DFT results

Task: estimate the PW91 result for tungsten (W).
Answer: DOS near E<sub>F</sub> (about ±0.2 eV) 0.474 states/eV per atom and average Fermi velocity 8.032 10⁵ m/s

Task: estimate the PBEsol result for indium nitride (InN) (remark: doubtful).
Answer: elastic stiffness constant C<sub>44</sub> 46.74 GPa, ν<sub>H</sub> 0.327, empirically predicted hardness H<sub>V</sub> 7.974 GPa, isotropic aggregate V<sub>P</sub> 5.456 km/s, v<sub>t</sub> (polycrystal) 2.766 km/s and Debye temperature from elastic wave velocities 370.2 K
As measured, it has a Vickers hardness of 11.2 GPa and a Debye temperature of 660 K (wurtzite, calorimetric, calorimetry). As measured, InN (P63mc) has a C44 of 55 GPa (film, grazing-incidence inelastic x-ray scattering).

Q: What does MACE-MPA-0 (machine-learned potential) give for CoPdNiSi6 in Imm2 (+0.8% uniaxial strain along [010])?
A: The energy difference ΔE with respect to the unstrained lattice is 0.224 meV per atom and the uniaxial normal stress (compression negative) is 0.638 GPa.

Q: What does r2SCAN+rVV10 give for a sheet of Bi3SbSe6 (remark: doubtful)?
A: The ionisation energy is 5.9 eV.

Task: estimate the PBEsol result for hexagonal Zr<sub>2</sub>TaNbN<sub>4</sub> in P-6m2 (ε<sub>biax</sub> = +0.75% in the (11-20) plane).
Answer: average volume per atom 11 Å3/atom

Q: What does rSCAN give for cubic niobium nitride (remark: doubtful: it includes the strain energy of another functional's geometry)?
A: The ΔH<sub>f</sub> is -1.2 eV/atom.
In the lab, NbN (phase not stated) shows a formation enthalpy of -237.42 kJ/mol (298 K).

Task: estimate the optB88-vdW result for hexagonal TiTaN<sub>2</sub> in P-6m2 (under an applied pressure of 4 GPa).
Answer: DOS near E<sub>F</sub> (about ±0.2 eV) 0.441 states/eV per atom and average Fermi velocity 3.773 10⁵ m/s

Q: What does B3LYP give for BaSrZrTiO6 in P4/n (remark: doubtful: it includes the strain energy of another functional's geometry)?
A: The relative energy vs. I-4 ordering is -4.169 meV per atom.

Q: What does PBEsol give for Ni5Hg4Ga in P4/m?
A: The DOS near E<sub>F</sub> (about ±0.2 eV) is 0.613 states/eV per atom.

Task: estimate the PBEsol result for hexagonal ordered Hf<sub>0.5</sub>Zr<sub>0.5</sub> in P-6m2 (ε<sub>biax</sub> = +1.5% in the (0001) plane).
Answer: lowest optical phonon frequency at Γ (imaginary shown as negative) 83.68 cm-1

Q: What does r2SCAN give for Mn3CoB4 in Pm?
A: The magnetic moment is 0.8 μB/atom.

Task: estimate the PBE+D3(BJ) result for hexagonal gallium(II) sulfide (GaS) in P6<sub>3</sub>mc.
Answer: reciprocal of the direction-averaged inverse hole effective mass 0.404 m_0

Q: What does PBEsol give for NbP in P-6m2?
A: The electronic density of states at the Fermi level N(E<sub>F</sub>) is 0.218 states/eV per atom and the average Fermi velocity is 3.557 10⁵ m/s.

Q: What does PBEsol0 give for monoclinic ordered Sc<sub>0.8</sub>In<sub>0.2</sub>N in C2/m?
A: The calculated minimum direct band gap is 3.007 eV.

Task: estimate the SevenNet-l3i5 (machine-learned potential) result for B2 ScAg in Pm-3m.
Answer: bulk elastic modulus 70 GPa

Task: estimate the r2SCAN+rVV10 result for ScAlBN3 in Cmcm (remark: doubtful: it includes the strain energy of another functional's geometry).
Answer: ΔH<sub>f</sub> -1.2 eV/atom

Q: What does PBE give for orthorhombic MgCoAu in Amm2 (under an applied pressure of 5 GPa)?
A: The average volume per atom is 15 Å3/atom.

Q: What does PBEsol give for rhombohedral ordered In<sub>1.5</sub>Ga<sub>0.5</sub>O<sub>3</sub> in R3 (ε<sub>biax</sub> = +1.2% in the (11-20) plane)?
A: The average volume per atom is 12 Å3/atom.

Task: estimate the PBE result for monoclinic RuCoNi<sub>2</sub>Si<sub>8</sub> in Cm ([100]–[010] shear strain: +5.4%).
Answer: avg. NN distance r<sub>NN</sub> 2.333 Å, d<sub>min</sub>(Si–first shell) 2.307 Å and maximum first-shell Si–neighbour separation r<sub>max</sub> 2.968 Å

Q: What does LDA give for β-lithium aluminide?
A: The DOS near E<sub>F</sub> (about ±0.2 eV) is 0.192 states/eV per atom and the average Fermi velocity is 5.407 10⁵ m/s.

Q: What does PBEsol give for cubic perovskite strontium ferrate(IV) in Pm-3m (remark: doubtful: the k-mesh, or the interpolation on it, may be too coarse)?
A: The largest on-site spin moment is 2.780 Bohr magnetons.
In experiments on it, the ordered moment is 2.7 μB (cubic perovskite, for Fe, 77 K, stoichiometric, helical order).

Q: What does mBJ give for SrBiCuO3 in Cmcm?
A: The reciprocal of the direction-averaged inverse hole effective mass is 1.906 m_0.

Task: estimate the PBE+U result for monoclinic FeZrVO<sub>6</sub> in C2/m.
Answer: largest on-site spin moment 4.280 Bohr magnetons

Q: What does PBEsol give for monoclinic CoPt<sub>2</sub>Ni<sub>3</sub> in Cm?
A: The average volume per atom is 12 Å3/atom.